Calculated properties

ZnHg2BeTe4 [R3m, #160] was studied in PET-MAD-S 1.6 (machine-learned potential), where its bulk modulus B_0 equals 44 GPa.
Within HSE06, Y2CoNi [P4/mmm] is found to have a bulk modulus B_0 of 65 GPa.
HfTi3CN3 [P4/mmm, #123] was studied in PBEsol, where its bulk modulus B_0 equals 282 GPa.
InLiGe [F-43m, #216] (with the lattice vectors of LiInSn) was studied in optB88-vdW, where its bulk modulus B_0 equals 14 GPa.
TiMgO3 [Cmcm, #63] was studied in SevenNet-0 (machine-learned potential), where its bulk modulus B_0 equals 156 GPa. Experiment gives TiMgO3 (R-3) a bulk modulus of 161 GPa (single crystal, high-pressure single-crystal X-ray diffraction).
Cd6SSe2Te3 [Pmm2, #25] was studied in N12, where its bulk modulus B_0 equals 44 GPa.
Within PET-OMAD-S (machine-learned potential), PbSn3Au2Sr3 [P-1, #2] (P1 atomic arrangement with 0% mixed pairs) is found to have a bulk modulus B_0 of 45 GPa.
Be3Mg4S6Se [R3m, #160] was studied in PET-OMat-S (machine-learned potential), where its bulk modulus B_0 equals 63 GPa.